Calculated properties

DD-r²SCANH run on Al₂SiO₅ (P2₁) finished: calculated band gap = 10.20 eV [measured: Al2SiO5 (Pnma): band gap 9.1 eV (single crystal, XPS valence edge plus core-level electron energy loss onset)]
a fit to the RPA's screening (on r²SCAN's bands) run on LiAgIn2Se4 (I-4) finished: inverse range of the screening = 1.16 Å⁻¹
r²SCAN run on ZrPtAl (Pnma) finished: shear modulus = 63 GPa, Young's modulus = 168 GPa
r²SCAN run on CsK₂FeH₆ (I4/mmm) finished: spin polarisation of a current along its best direction = 0.0 %, largest altermagnetic splitting = 0.00 eV, mean altermagnetic splitting = 0.000 eV
PBE run on HfTaRu2 (Fm-3m), no spin finished: volume = 16.5 Å³ per atom
r²SCAN run on KCa₂In (Fm-3m) finished: volume = 33.5 Å³ per atom
r²SCAN run on Ca2Co3Ru3B4 (Imm2) finished: largest atomic moment = 0.21 μB, magnetisation = 0.06 T, size of the spin polarisation at Fermi level = 19 %, lead of parallel spins over the best other order = 1 meV per magnetic atom
PBE run on PtIn₂ (Fm-3m) finished: calculated band gap = 0.00 eV